| Compound | Symmetry | Case | observed | Functional | Remark | Result |
|---|---|---|---|---|---|---|
| BaAsBS₄ | C2/m | - | - | DFT-HSE06 | - | formation enthalpy -0.96 eV/atom |
| NbTi₃SiC₂ | Cmcm | - | - | r²SCAN+SOC | - | electronic density of states near the Fermi level (within about 0.4 eV) 0.392 states/eV per atom |
| Mg₅Cd₂S₇ | R3m | - | - | DFT-HSE06 | - | calculated minimum direct band gap 3.182 eV |
| HfCa₆S₈ | Fm-3m | uniaxial strain ε = -1.5% along [111] | - | DFT-r2SCAN | - | average volume per atom 23.9 Å³ per atom |
| InCd₆Sb | I4/mmm | - | - | DFT-r2SCAN | - | average volume per atom 24.1 Å³ per atom |
| Ru₂ScLaO₆ | R3 | - | - | DFT-r2SCAN | - | average volume per atom 12.2 Å³ per atom |
| AlIn₂PSb₂ | F222 | - | - | DFT-HSE06 | - | calculated band gap 0.00 eV |
| CdFeMn | Pnma | - | - | N12 | - | net magnetic moment μ 1.75 μ_B/atom |
| Zr | Fm-3m | - | Zr (α, hcp, P63/mmc): density 6.52 g/cm³ (293 K) | DFT-PBEsol | - | theoretical density 6.816 g/cc; mean distance to the closest neighbouring atom 3.156 Å; a 4.463 Å; ⟨d⟩ from the Zr site to its 12 NNs 3.156 Å |
| C₄H₅N₃O₂ | P1 | under 3 GPa | C4H5N3O2 (P1) at ambient pressure: volume 9.69 Å³/atom (105 K, diffraction) | HSE06+D3(BJ) | - | average volume per atom 8.3 Å³ per atom |
| Al₅CuRh₄ | P4/mmm | +2.4% equibiaxial strain in (001) | - | DFT-HSE06 | doubtful | electronic density of states near the Fermi level (within about 0.2 eV) 0.172 states/eV per atom |
| Pb2SiC | R3m | - | - | OFR2 | - | electronic density of states near the Fermi level (within about 0.2 eV) 0.318 states/eV per atom |
| ordered Ta₀.₅Nb₀.₅Ir₃ | P-6m2 | +4.5% equibiaxial strain in (0001) | - | SevenNet-0 (machine-learned potential) | - | average volume per atom 15.6 Å³ per atom |
| MnBa₂Se₄ | Fmmm | uniaxial strain ε = -1% along [100] | - | DFT-r2SCAN | not the ground state | maximum first-shell Mn–neighbour separation r_max 2.581 Å; mean transverse strain ε_trans 0.253 % |
| Ti₄N₅ | C2/m | keeping the Zr₄N₅ lattice | - | DFT-r2SCAN | - | electronic density of states near the Fermi level (within about 0.2 eV) 0.353 states/eV per atom |
| GaCuP₂Se₆ | P-31c | - | - | r²SCAN+D3(BJ) | - | formation enthalpy -0.25 eV/atom |
| AlAg₂Ni₃ | C2/m | - | - | EAM (force field) | - | average volume per atom 14.3 Å³ per atom |
| CuPd₃Mg₄ | Cmcm | - | - | DFT-r2SCAN | - | average volume per atom 15.6 Å³ per atom |
| Zn₂BeMgO₄ | I-42m | - | - | DFT-PBEsol | - | formation enthalpy -2.09 eV/atom |
| VMn₃Ag₃S₈ | R-3m | ε_biax = +1.5% in the (0001) plane, all other strains zero | - | DFT-PBEsol | - | calculated band gap 0.00 eV |
| Mg₅CaSe₆ | C2/m | ε_biax = +1.6% in the (100) plane, all other strains zero | - | r²SCAN-L | - | me* 0.37 m_e |
| OsFeNi4 | Pmmm | - | - | DFT-PBEsol | - | theoretical density 11.93 g/cc; mean distance to the closest neighbouring atom 2.463 Å; a 2.522 Å; b-axis lattice constant 3.562 Å; c 7.456 Å; ⟨d⟩ from the Os site to its 12 NNs 2.519 Å |
| V₃HfO₈ | C2/m | - | - | HSE03 | - | net magnetic moment μ 0.25 μ_B/atom |
| orthorhombic BeSiN2 | Pna21 | +0.75% biaxial strain in the (001) plane | - | DFT-HSE06 | - | maximum first-shell Si–neighbour separation r_max 1.748 Å; strain perpendicular to the (001) plane -0.229 % |
| Mo2Se3Te | P-6m2 | - | - | DFT (LDA) | - | me* 0.54 m_e |
| AsNS₂Cl₆ | Immm | - | - | HSE06+D3 | doubtful | hole effective mass (harmonic mean over directions) 1.621 m_e |
| CoPt5 | Amm2 | - | - | DFT-HSE06 | - | electronic density of states near the Fermi level (within about 0.2 eV) 0.608 states/eV per atom; electron spin polarization in an energy window around EF -18.90 %; maximum site-projected spin moment 2.482 μ_B |
| Te₂SbAsCl₂ | Cm | - | - | DFT (LDA) | - | calculated minimum direct band gap 0.711 eV |
| C₄H₁₀Cl₂N₁₀Zn | C2/c | - | - | rVV10 | doubtful | hole effective mass (harmonic mean over directions) 6.673 m_e |
| TlBa₂PCl₂ | P-6m2 | -2.25% strain along the [1-100] axis, no transverse cell relaxation | - | PBE0@PBE | - | calculated minimum direct band gap 2.025 eV |
| GaAl5P5As | P3m1 | - | - | sX-LDA | - | me* 0.32 m_e |
| Ba2LaTaO6 | R-3 | +1.5% uniaxial strain along [1-100], other dimensions held | - | DFT-PBEsol | - | elastic strain energy 1.777 meV per atom; uniaxial stress (tension positive) 2.872 GPa |